Simulation summary

| compound | space group | system | theory | magnetic moment [μB/atom] | expt. |
|---|---|---|---|---|---|
| MnCr2S4 | C2/m | -1.2% uniaxial strain along [010] | revTPSS | 0.14 | unstrained MnCr2S4 (Fd-3m): saturation moment per atom 0.1857 μB (powder, 4.2 K, magnetisation) |